Ag2Au2Ga in P4/mbm, uniaxial strain ∥ [110]: -3% by DFT (PBEsol) -> real refractive index (589 nm) 1.020, k (193 nm) 1.443
CaIrP in Pmc2_1 by EV93 -> calculated VBM–CBM gap 0.00 eV
InGa4AlN6 in P3 by hybrid DFT (HSE06) -> calculated minimum vertical band gap 3.020 eV, median optical transition energy E_med 8.903 eV
Fe3PdPt2 in P3m1 by hybrid DFT (HSE06) -> calculated VBM–CBM gap 0.00 eV
NaScTe2 in P6_3/mmc by hybrid DFT (HSE06) -> calculated minimum vertical band gap 2.074 eV
Al2Ti2W in C2/m, +2.4% (001) biaxial strain by HSEsol -> calculated VBM–CBM gap 0.00 eV
corundum-type O3V2 in R-3c, under an applied pressure of 3 GPa by DFT (r2SCAN) -> V/N 9.9 Å³/atom; vs lab value: O3V2 (R-3c) at ambient pressure: volume = 9.86 Å³/atom (diffraction)
GeSb2Zr6 in P-62m, P-62m atomic arrangement with 50% mixed pairs by DFT (PBEsol) -> V/N 21.2 Å³/atom